Crystal, Symmetry, System, Theory, Remark, Result, lab value
Cu4As, I4/m, "+2.4% [110] uniaxial strain, lateral dimensions fixed", DFT-PBEsol, without LO-TO splitting, highest phonon wavenumber at q = 0 (without LO–TO splitting) 201 cm-1, -
zinc-blende CdS, F-43m, -, DFT-PBEsol, -, cell volume per atom 24.8 Å³/atom, volume 24.81 Å³/atom (diffraction)
copper zinc silicon selenide (Cu2ZnSiSe4), I-42m, -, DFT-HSE06, -, calculated direct band gap 1.566 eV, "Cu2ZnSiSe4 (wurtz-stannite, Pmn21): smallest direct gap 2.35 eV (300 K)"
ScYLi2Se2S2, P2/m, -, r2SCAN+D3(BJ)-ATM, -, ΔHf -2.03 eV atom⁻¹, -
ZrMg2O4, Pbam, -, DFT (LDA), doubtful: it includes the strain energy of another functional's geometry, ΔHf -3.32 eV atom⁻¹, -
palladium selenate (PdSeO4), C2/c, -, DD-RSH-CAM, -, calculated energy gap 5.55 eV, -
ZnSnAs2, P-4m2, on the lattice of ZnSnP2, DFT-r2SCAN, -, wavenumber of the lowest-lying optical phonon at the Brillouin zone centre (negative if imaginary) 45.68 cm-1, -
CaSiTeO6, P-6c2, +1.5% uniaxial strain along [0001], DFT-r2SCAN, -, unit cell dimension a 4.901 Å; unit cell dimension c 10.43 Å; ρ 4.466 g cm⁻³; average nearest-neighbor distance ⟨dNN⟩ 1.881 Å; minimum first-shell coordination distance d_min of Te 1.922 Å; maximum distance from Te to its first-shell neighbors 1.922 Å, -
ordered Hf0.5Zr0.5SnO4, C2, -, DFT-HSE06, -, calculated energy gap 5.01 eV, -
Zr2PdZn, P4/mmm, -, DFT (LDA), -, ΔHf -0.47 eV atom⁻¹, -
Ge4C, R3m, +2% biaxial strain in the (0001) plane, DFT-PBEsol, without LO-TO splitting, highest phonon wavenumber at q = 0 (without LO–TO splitting) 630 cm-1, -
Zr3Sb2, R-3m, -, DFT-PBEsol, -, density of states within about 0.2 eV of the Fermi energy 0.897 states/eV per atom, -
Al2SSe2, Cc, "+2% biaxial strain in the (010) plane, other dimensions held", DFT-PBEsol, without LO-TO splitting, highest phonon wavenumber at q = 0 (without LO–TO splitting) 476 cm-1, -
Al3Ni2Rh, P-3m1, -, DFT-PBEsol, -, "C33 348.8 GPa; C44 45.97 GPa; polarization-averaged intraband plasma energy 6.226 eV; intraband plasma energy for polarisation parallel to the basal plane 6.152 eV; intraband plasma energy for polarisation parallel to the c axis 6.371 eV; bulk resistivity × MFP, directional mean 8.032 10⁻¹⁶ Ω m²", -
Zr2AgAl2, P4/mbm, -, DFT-PBEsol, -, C33 171.6 GPa; C44 104.6 GPa; Poisson's ratio (Hill) 0.237; polycrystalline P-wave velocity 5.897 km s⁻¹; polycrystalline transverse sound velocity 3.462 km s⁻¹; elastic Debye temperature θD 430.6 K, -
hafnium ditelluride (HfTe2), P6_3mc, "(0001) in-plane biaxial strain of +2%, no out-of-plane cell relaxation", r2SCAN+rVV10, doubtful: the gap is so narrow that the bands may be crossed or inverted, calculated direct band gap 0.837 eV, -
zircon-type scandium arsenate, -, -, DFT-PBEsol, -, ΔHf -2.27 eV atom⁻¹, -
BiTaO5, C2/c, -, DD-r2SCANH, -, calculated energy gap 3.77 eV, -
CoCd4, I4/m, "biaxial ε∥ = +2.25%, (001) plane", PET-OMat-S (machine-learned potential), -, cell volume per atom 20.1 Å³/atom, -
SnTiS4, I-4, -, PET-MAD-S 1.6+D3(BJ) (machine-learned potential), -, G_VRH 12.80 GPa; E_VRH 31.74 GPa; C11 29.72 GPa; C12 7.09 GPa; C13 20.98 GPa; C33 45.08 GPa, -
InSrClBr2, P2_1/m, "biaxial ε∥ = -2.4%, (001) plane", DFT-r2SCAN, -, unit cell dimension a 7.536 Å; b lattice parameter 4.601 Å; unit cell dimension c 9.726 Å; ρ 3.919 g cm⁻³; average nearest-neighbor distance ⟨dNN⟩ 3.023 Å; minimum first-shell coordination distance d_min of Sr 2.918 Å, -
VLaNaO4, P4/nmm, -2.25% axial strain in the [001] direction, DFT-r2SCAN, not the ground state; without LO-TO splitting, highest phonon wavenumber at q = 0 (without LO–TO splitting) 971 cm-1, -
InPd3, Pm-3m, +0.8% axial strain in the [110] direction, DFT-r2SCAN, -, wavenumber of the lowest-lying optical phonon at the Brillouin zone centre (negative if imaginary) 115.4 cm-1, -
InKCl3, R3, "biaxial ε∥ = -1%, (0001) plane", GW (G₀W₀@HSE06), -, calculated energy gap 4.48 eV, -